Simulation summary

- AlGaAsSb [#156], at 2 GPa: GGA-PBEsol change in cell volume -3.051 %
- Co$_4$B$_3$ [#15], +3% biaxial strain in the (100) plane: MACE-MPA-0 (machine-learned potential) strain energy 20.07 meV per atom, average in-plane stress (tensile positive) 11.78 GPa
- PbSb2O6-type SrSb2O6 [P-31m], +3% biaxial strain in the (0001) plane, other dimensions held: GGA-PBE nearest-neighbor distance averaged over all atoms 2.118 Å, minimum distance from Sr to its nearest neighbors 2.650 Å, longest Sr bond length in the first coordination shell 2.650 Å
- Co$_8$AlTa$_2$Ti [#156]: SevenNet-l3i5 (machine-learned potential) V/N 12.4 Å^3/atom
- SnCdO$_2$ [#11], at 2 GPa: r²SCAN conduction-band effective mass 0.38 m_0
- Sn$_5$CdS$_6$ [#6], -1.5% biaxial strain in the (010) plane: r²SCAN calculated energy band gap 0.78 eV
- Zn$_3$SeTe$_2$ [#156]: GGA-PBEsol theoretical density 5.626 g/cm^3, nearest-neighbor distance averaged over all atoms 2.542 Å, lattice parameter along the a axis 4.187 Å, c 20.62 Å, avg. NN distance at the Zn site (4 neighbors) 2.570 Å
- PtZrS$_2$Se$_2$ [#10]: PBE+D3(BJ) (remark: without LO-TO splitting) highest phonon wavenumber at q = 0 (without LO–TO splitting) 310 cm-1
- VHfO$_4$ [#115]: WC calculated energy band gap 0.00 eV
- Zn$_2$Cd$_2$S$_3$Se [#156]: B3LYP calculated direct gap E$_g$,dir 2.185 eV
- Sn$_2$V [#180]: GGA-PBEsol V/N 19.1 Å^3/atom; vs measured: Sn2V (Fddd): volume = 20.24 Å³/atom (diffraction)
- AuScSi [#187], -1.5% biaxial strain in the (0001) plane, other dimensions held: r²SCAN nearest-neighbor distance averaged over all atoms 2.577 Å, minimum distance from Si to its nearest neighbors 2.464 Å, longest Si bond length in the first coordination shell 3.146 Å
- delafossite AlAuO$_2$ [#166]: GGA-PBE softest optical mode frequency at q = 0 (negative if unstable) 119.5 cm-1, orientationally averaged electronic relative permittivity ε$_r$,∞ 8.222, zero-frequency electronic refractive index (directional average) 2.867
- SnAlCr$_4$C$_2$ [#187]: PET-OMat-S (machine-learned potential) compression modulus 142 GPa
- Hf$_2$BiKO$_6$ [#123]: r²SCAN (remark: doubtful) m$_h$* (harmonic average over directions) 1.701 m_0
- ZrAl [P4/mmm], -1.6% uniaxial strain along [001]: revTPSS D(E) averaged from about 0.2 eV below to about 0.2 eV above E$_F$ 0.746 states/eV per atom, average Fermi velocity 4.860 10⁵ m/s, strain energy 1.693 meV per atom, applied uniaxial stress (σ > 0 for tension) -1.889 GPa